DFT results

PBE predicts that Na2ZnSiO4 (Pc) (-1.2% biaxial strain in the (001) plane) (remark: doubtful) has a harmonic mean of the directional hole effective masses of 4.818 mₑ.

PET-OMat-S (machine-learned potential) predicts that cubic nickel indium oxide NiIn2O4 (Fd-3m, no. 227) has a lowest optical phonon frequency at Γ (imaginary shown as negative) of 74.58 cm-1.

GLLB-SC predicts that monoclinic AlGaHfMoO8 (Cm, no. 8) (+2.4% biaxial strain in (010), no Poisson relaxation) (remark: doubtful) has a harmonic mean of the directional hole effective masses of 7.383 mₑ.

GLLB-SC gives monoclinic ordered In0.25Ga0.75Se (Cm, no. 8) a calculated minimum direct energy gap of 1.425 eV.

PBE0 gives ZrHf2S4Se2 (P3m1) (+1% biaxial strain in the (0001) plane, other dimensions held) a calculated energy band gap of 1.96 eV.

HSE06 predicts that trigonal In6P5As (P3m1, no. 156) has a calculated energy band gap of 0.94 eV.

AM05 gives Sr2ZrSnO6 (P4/mmm) (on the lattice of Ba2ZrSnO6) (remark: doubtful) an electron effective mass of 0.39 mₑ.

PBE+D3(BJ) predicts that tetragonal ordered Mg0.5Hg0.5I2 (P-4m2, no. 115) (under biaxial strain of -0.75% in the (001) plane) has a strain energy of 0.319 meV/atom and a mean biaxial stress (tension positive) of -0.166 GPa.

PBEsol gives Na3Bi2 (C2/c) (-2.4% uniaxial strain along [100]) a unit cell dimension a of 8.287 Å, a lattice parameter b of 8.903 Å, a c-axis length of 8.245 Å, a ρ_calc of 5.469 g/cm3, an average nearest-neighbor distance of 3.174 Å and a shortest center-to-vertex distance in the Na coordination polyhedron of 3.248 Å.

LDA gives tetragonal ordered Cd0.5Zn0.5O (P-4m2, no. 115) a formation enthalpy of -1.42 eV atom⁻¹.

MACE-MPA-0 (machine-learned potential) gives TaPdGe (P4/nmm) a formation enthalpy of -0.31 eV atom⁻¹.

PBE+D3(BJ) predicts that 3R-niobium(IV) sulfide has an average DOS within approximately ±0.2 eV of the Fermi level of 0.859 states/eV per atom, a mean carrier speed at the Fermi energy of 2.487 10⁵ m/s, a ħω_p (directional average) of 3.155 eV, an intraband plasma frequency ω_p (E ∥ ab) of 3.642 eV, an intraband plasma energy for polarisation parallel to the c axis of 1.828 eV and a ρ_0λ averaged over transport directions of 14.66 10⁻¹⁶ Ω m².

GLLB-SC predicts that tetragonal barium zirconium titanium oxide Ba2ZrTiO6 (P4/mmm, no. 123) (at 5 gigapascals) has a calculated energy band gap of 3.85 eV. As measured, Ba2ZrTiO6 (alloy, Pm-3m) at ambient pressure has a band gap of 3.3 eV (diffuse reflectance).

PBE gives a freestanding sheet of tungsten titanium molybdenum sulfide WTiMoS6 (+1% in-plane uniaxial strain perpendicular to the shortest lattice vector) an EA of 5.83 eV.

PBEsol predicts that rhombohedral zirconium niobium carbide ZrNbC2 (R-3m, no. 166) has a formation enthalpy of -0.83 eV atom⁻¹.

SCAN gives monoclinic platinum nickel silicide PtNi7Si8 (Cm, no. 8) (at 7.5 gigapascals) an average DOS within approximately ±0.4 eV of the Fermi level of 0.263 states/eV per atom.

PBEsol predicts that tetragonal Ni-Fe-Pt compound Ni4FePt3 (I4/mmm, no. 139) has a unit cell dimension a of 5.281 Å, a c-axis length of 7.146 Å, a ρ_calc of 14.60 g/cm3 and an average nearest-neighbor distance of 2.584 Å.

PBEsol gives Pb2HgZnS4 (Cm) a formation enthalpy of -0.43 eV atom⁻¹.

RPBE predicts that indium monophosphide (-2% axial strain in the [111] direction) has a harmonic mean of the directional hole effective masses of 0.112 mₑ, a strain energy of 3.624 meV/atom and an applied uniaxial stress (σ > 0 for tension) of -1.989 GPa. Experimentally, unstrained InP (sphalerite, F-43m) has a hole mass of 0.4 m_e.

MACE-MPA-0 (machine-learned potential) gives trigonal Ga2AlN2Sb (P3m1, no. 156) a formation enthalpy of -0.47 eV atom⁻¹.

PBE gives TaWC2 (R-3m) (-1.5% biaxial strain in the (10-10) plane) a unit cell dimension a of 3.151 Å, a c-axis length of 15.08 Å, a ρ_calc of 15.15 g/cm3, an average nearest-neighbor distance of 2.190 Å, a shortest center-to-vertex distance in the W coordination polyhedron of 2.185 Å and a longest W–neighbour distance in the first coordination sphere of 2.202 Å.

r2SCAN predicts that Ta3NbC2 (Cm) has a ρ_calc of 13.13 g/cm3 and an average nearest-neighbor distance of 2.191 Å.

PBEsol gives NbVO4 (I41md) (-3% uniaxial strain along [001]) a calculated energy band gap of 0.00 eV.

PBEsol predicts that alpha-ytterbium(II) hydride (-2% axial strain in the [100] direction) has a V/N of 10.6 A^3/atom. Measurements on unstrained YbH2 (Pnma) find a volume of 11.78 Å³/atom (diffraction).

SevenNet-l3i5 (machine-learned potential) gives rhombohedral scandium aluminum oxide Sc3AlO6 (R32, no. 155) an elastic modulus C44 of 83.87 GPa, a Poisson's ratio (Voigt–Reuss–Hill average) of 0.300, a longitudinal sound velocity v_l (polycrystalline) of 8.703 km s⁻¹, a S-wave velocity of the polycrystalline material of 4.649 km s⁻¹ and a θ_D from elastic constants of 692.7 K.

LDA gives MgLa2TiO6 (P21/c) (+1.5% shear strain between [010] and [100]) a strain energy of 0.743 meV/atom and a shearing stress (τ) of 1.343 GPa.

PBEsol predicts that monoclinic potassium cobalt iodide K2CoI4 (P21/m, no. 11) (under biaxial strain of +0.8% in the (001) plane) has a largest atomic spin magnetic moment of 2.226 μ_B, a strain energy of 0.170 meV/atom and a mean biaxial stress (tension positive) of 0.104 GPa.

PBEsol gives AgCuSn (I4/mmm) a lowest optical phonon frequency at Γ (imaginary shown as negative) of 68.35 cm-1.

PBE predicts that monoclinic lithium silver rhodium oxide LiAg3Rh2O6 (C2/m, no. 12) (+4.5% axial strain in the [001] direction) has an average DOS within approximately ±0.4 eV of the Fermi level of 0.481 states/eV per atom, a spin polarization near E_F of -42.71 %, a largest atomic spin magnetic moment of 0.567 μ_B, a strain energy of 10.74 meV/atom and an applied uniaxial stress (σ > 0 for tension) of 6.297 GPa.

GFN1-xTB (tight binding) gives hcp copper (P63/mmc, no. 194) a lowest optical phonon frequency at Γ (imaginary shown as negative) of 65.79 cm-1.

PBE predicts that Au3Cd (Pm-3m) (at 6 GPa) has a calculated energy band gap of 0.00 eV.

PBE predicts that hexagonal Pd4GeTi (P-6m2, no. 187) (at 9 gigapascals) has an average DOS within approximately ±0.2 eV of the Fermi level of 0.704 states/eV per atom.